First-principles data

CuSc2O (space group No. 160) / HSE06 / theoretical band gap: 0.00 eV
Ti3CuAl2 (space group No. 156) / r2SCAN-L / average DOS within approximately ±0.2 eV of the Fermi level: 0.990 states/eV per atom
Sc2SnSb (space group No. 166) / LAK (remark: doubtful: it includes the strain energy of another functional's geometry) / formation enthalpy: -0.58 eV per atom
NaHSe (space group No. 160) / GGA-PBEsol / lattice parameter a: 4.607 Å / lattice constant c: 9.137 Å / density ρ: 3.054 g/cm3 / average nearest-neighbor distance ⟨d_NN⟩: 1.881 Å
ordered LiZnAs0.5P0.5 (space group No. 8) / r²SCAN / hole effective mass (harmonic mean over directions): 0.219 m_e / ω_max(Γ) of the simulation cell: 342.1 1/cm / ΔE_mix vs. P63mc LiZnAs and P63mc LiZnP: 3.504 meV/atom
TaPdGe2 (space group No. 129) / r2SCAN+SOC / average volume per atom: 16.0 Å^3/atom
InGaAlVAs4 (space group Pm), +1.6% uniaxial strain along [100] / r2SCAN+D3(BJ) / average volume per atom: 24.2 Å^3/atom
K2CaZnF6 (space group No. 225) / BEEF-vdW / average volume per atom: 16.3 Å^3/atom
BaCuGe (space group No. 194) / r2SCAN+rVV10 (remark: doubtful: it includes the strain energy of another functional's geometry) / formation enthalpy: -0.42 eV per atom
Cs4BeP2 (space group R-3m) / MACE-MPA-0 (machine-learned potential) / formation enthalpy: -0.35 eV per atom
Ti3In (space group No. 139) / r²SCAN / lattice parameter a: 4.052 Å / lattice constant c: 8.771 Å / density ρ: 5.961 g/cm3 / average nearest-neighbor distance ⟨d_NN⟩: 2.865 Å
ordered In0.25Ga0.75P0.25Sb0.75 (space group No. 156), -1% uniaxial strain along [0001] / r²SCAN / energy difference ΔE with respect to the unstrained lattice: 1.052 meV/atom / uniaxial stress (+ tensile, − compressive): -1.192 GPa
Au5Li (space group No. 123) / r²SCAN (remark: doubtful) / average DOS within approximately ±0.2 eV of the Fermi level: 0.232 states/eV per atom
NaIBr2 (space group No. 194) / GGA-PBEsol / theoretical band gap: 1.17 eV
HfMoZrCN2 (space group No. 63) / r²SCAN / maximum first-shell N–neighbour separation r_max: 2.345 Å
MgZr2Al (space group P4/mmm) / r²SCAN / electron-phonon resistivity at 300 K: 35.0 μΩ·cm
Ba2ScO3F (space group No. 129) / HSEsol / average volume per atom: 16.2 Å^3/atom
KNa2VO4 (space group No. 121), at 5 GPa / r²SCAN / average volume per atom: 13.6 Å^3/atom
Sr3OS2 (space group No. 164) / SevenNet-0 (machine-learned potential) / modulus of rigidity (Hill average): 28.71 GPa / Hill-averaged Young's modulus: 74.56 GPa / single-crystal elastic constant C11: 95.53 GPa / single-crystal elastic constant C12: 51.17 GPa / single-crystal elastic constant C13: 41.86 GPa / single-crystal elastic constant C33: 94.66 GPa
GeS2 (space group No. 122), +1.2% uniaxial strain along [110] / HLE16 / theoretical minimum direct band gap: 3.121 eV
ZrTaAl (space group Imma) / r²SCAN / average DOS within approximately ±0.2 eV of the Fermi level: 0.874 states/eV per atom / orientationally averaged unscreened plasma frequency: 3.704 eV / product of resistivity and electron mean free path, averaged over directions: 12.38 10⁻¹⁶ Ω m²
ordered Zr1.5Ti0.5PSe2 (space group No. 6) / LDA / average DOS within approximately ±0.4 eV of the Fermi level: 0.382 states/eV per atom
ordered Ba0.75Sr0.25 (space group No. 65) / GGA-PBEsol (remark: doubtful) / average band velocity magnitude at E_F: 2.765 10⁵ m/s
1T-PtS2 (space group P-3m1), at 1.5 GPa / HSE06+D3(BJ) / average volume per atom: 16.3 Å^3/atom; vs experimental value: PtS2 (P-3m1) at ambient pressure: volume = 18.26 Å³/atom (diffraction)